Compound  Symmetry  System  Functional  Remark  Atomic volume [Å^3/atom]  experimental value
NbTaLuLaO8  P2, No. 3  -1% (010) biaxial strain  r²SCAN  -  12.7  -
Ni6BSi2  P-62m, No. 189  -1.6% [0001] uniaxial strain  PET-MAD-S 1.6 (machine-learned potential)  -  10.0  unstrained Ni6BSi2 (P-62m): volume 10.38 Å³/atom (diffraction)
Os2B3C  Pmn21, No. 31  -  PBE  -  9.1  -
SnO  Fm-3m, No. 225  -  LDA  -  15.7  SnO (P4/nmm): volume 18.13 Å³/atom (296 K, diffraction)
C54-TiSi2  -  -  PW91  -  14.3  volume 14.14 Å³/atom (diffraction)
Mo5Ti3CN7  Cm, No. 8  +1.2% (010) biaxial strain  PET-OMAD-S (machine-learned potential)  -  9.9  -
Al6WTi  C2/m, No. 12  +3% [010] uniaxial strain  EAM (force field)  doubtful: it relaxed to a cell whose proportions differ from the given one's by over 8%  17.0  -
CuAu-ordered AlGaAs2  P-4m2  -  GFN1-xTB (tight binding)  -  22.8  -
YTe  P-6m2, No. 187  -  PET-OMAD-S (machine-learned potential)  -  28.3  YTe (Fm-3m): volume 28.57 Å³/atom (diffraction)
alpha-WO3  P4/nmm, No. 129  -1.6% (001) biaxial strain  PET-MAD-S 1.6 (machine-learned potential)  -  13.7  unstrained WO3 (P4/nmm): volume 13.83 Å³/atom (diffraction)
Bi2Ca2O5  P21/c, No. 14  -  MACE-MPA-0 (machine-learned potential)  -  17.1  -
NbMoS4  R3m  +1.6% uniaxial strain along [1-100]  LDA  -  17.4  -
LiNaB2Cl8  Amm2, No. 38  -  PBEsol  -  23.1  -
ZrHfO4  Pc, No. 7  +2% [010] uniaxial strain  MACE-MPA-0 (machine-learned potential)  -  11.6  -
Mg4SeTe3  P-4m2, No. 115  +0.75% (100) biaxial strain  PBEsol  -  31.7  -
SnTiHf2S8  Cm, No. 8  -3% (100) biaxial strain  PBE+D3(BJ)  -  20.2  -